Calculated properties

Compound, Symmetry, System, expt., Functional, Average volume per atom [Å³ per atom]
BaZnSnSe4, No. 9, -, -, DFT-r2SCAN, 31.0
ZrWS5, No. 31, -, -, r2SCAN+rVV10, 20.1
Sr3NiO5, Immm, -, -, r2SCAN+U, 13.8
Be3ScN3, No. 194, -, -, LAK, 8.2
Ta2Mn4Al3C3, Cmcm, -, -, DFT-r2SCAN, 11.9
PtMoS4, No. 149, -, -, r2SCAN+rVV10, 18.6
Co5Ga8, No. 217, -, -, DFT (LDA), 12.0
Mn3PdSi, No. 19, -, -, DFT-r2SCAN, 14.2
SrCu2O2, I41/amd, -, -, DFT-r2SCAN, 14.6
Ta2MoFe6, P63mc, -, -, DFT-r2SCAN, 13.3
Nb8C, No. 12, non-spin-polarized, -, DFT-r2SCAN, 16.7
CuAu2TiSe4, No. 147, -, -, r2SCAN+rVV10, 25.1
ZrO2 (zirconia), No. 139, -, ZrO2 (P21/c): volume 11.88 Å³/atom (diffraction), DFT-r2SCAN, 14.8
InRu2O6, No. 136, -, -, DFT-r2SCAN, 11.3
TiO2 (titanium dioxide), No. 15, -, TiO2 (P42/mnm): volume 10.41 Å³/atom (diffraction), DFT-r2SCAN, 14.0
BeCrN2, No. 160, -, -, DFT-r2SCAN, 7.6
CuSiO3, Pmma, -, CuSiO3 (R-3): volume 15.50 Å³/atom (diffraction), DFT-HSE06, 12.7
Hf5C2, No. 194, -, -, DFT-r2SCAN, 17.2
Mg2SiO4 (magnesium orthosilicate), No. 74, -, Mg2SiO4 (Pnma): volume 10.37 Å³/atom (diffraction), DFT-r2SCAN, 9.6
HfMn, Pm-3m, -, -, DFT-r2SCAN, 17.8
Au4PCl, Cmcm, -, -, r2SCAN+rVV10, 21.6
ordered Hg0.5Zn0.5F2, No. 36, -, -, DFT-r2SCAN, 12.8
AlWO4, P-1, -, AlWO4 (C2/m): volume 9.78 Å³/atom (diffraction), DFT-r2SCAN, 9.8
Nb2WMn, Fm-3m, -, -, revTPSS, 15.4